DFT results

[rev-vdW-DF2] AsSe (Cmc21, No. 36), under an applied pressure of 4.5 GPa: average volume per atom = 21.1 Å³/atom [expt.: AsSe (P21/c) at ambient pressure: volume 26.63 Å³/atom (diffraction)]